## boron nitride (space group F-43m, no. 216), under 4.5 GPa pressure
r2SCAN meta-GGA results
volume: 6 Å³ per atom
experiment: BN (F-43m) at ambient pressure: volume = 5.91 Å³/atom (diffraction)

## PbCl2 (space group P42/mnm)
GGA-PBEsol results
mean high-frequency relative permittivity: 4.107
zero-frequency electronic refractive index (directional average): 2.027
birefringence Δn (ne − no): 0.047
experiment: PbCl2 (Pnma): electronic permittivity = 4.5 (square of refractive index); PbCl2 (cotunnite, Pnma): refractive index = 2.2172 (at 589 nm, anisotropic crystal)

## GeSiP2Cl2 (space group Pmm2, no. 25)
r2SCAN+rVV10 results
density of states within about 0.2 eV of the Fermi energy: 0.312 states/eV per atom

## Hf2ZrS5Se (space group P3m1), +1.5% biaxial strain in the (0001) plane
PBE+D3(BJ) results
volume: 23 Å³ per atom

## ZrMoN2 (space group P-3m1, no. 164)
PET-OMat-S (machine-learned potential) results
elastic constant C44: 183.1 GPa
polycrystalline Poisson's ratio ν (Hill average): 0.261
longitudinal sound velocity vl (polycrystalline): 7.552 km s⁻¹
transverse acoustic velocity vT in polycrystalline form: 4.294 km s⁻¹
θD^el: 635.3 K

## GaInAsBi (space group P3m1), +1% biaxial strain in the (11-20) plane
PET-OMat-S (machine-learned potential) results
volume: 32 Å³ per atom

## Zn4As2S (space group P3m1, no. 156)
SevenNet-0 (machine-learned potential) results
volume: 24 Å³ per atom

## NiRu2Al3 (space group P-3m1, no. 164)
r2SCAN meta-GGA results
density of states within about 0.2 eV of the Fermi energy: 0.224 states/eV per atom

## HfZrGeSiO8 (space group I-4), +1.5% uniaxial strain along [100]
GGA-PBE results
orientationally averaged effective hole mass (harmonic average): 1.450 mₑ
strain energy: 1.956 meV per atom
longitudinal stress in uniaxial tension (+) or compression (−): 4.268 GPa

## ZrNb2IrSi4 (space group Pm, no. 6)
DFT-LDA results
density of states within about 0.2 eV of the Fermi energy: 0.442 states/eV per atom

## FeNiB2 (space group Pmn21, no. 31), (001) biaxial strain, ε∥ = +2.4%, ε⊥ = 0
PET-MAD-S 1.6 (machine-learned potential) results
strain energy: 15.20 meV per atom
average in-plane stress (σxx + σyy)/2 (tensile > 0): 12.44 GPa

## LuAu3Al7 (space group R-3c, no. 167), -1% [11-20] uniaxial strain
r2SCAN meta-GGA results
average transverse strain: 0.276 %

## Sr2NiMoS6 (space group Fm-3m, no. 225)
DFT-LDA results
density of states within about 0.2 eV of the Fermi energy: 0.781 states/eV per atom

## HfNbC2 (space group P4/mmm, no. 123)
GGA-PBE results
volumetric mass density: 10.32 g/cm^3
mean distance to the closest neighbouring atom: 2.278 angstrom
cell parameter a: 3.230 angstrom
c lattice constant: 4.557 angstrom
average of the 6 shortest interatomic distances from the Hf site: 2.282 angstrom

## GeBi3GaTe7 (space group P3m1, no. 156)
rev-vdW-DF2 results
ΔHf: -0.2 eV atom⁻¹

## In2GaP3 (space group Imm2)
r2SCAN meta-GGA results
ΔHf: -0.4 eV atom⁻¹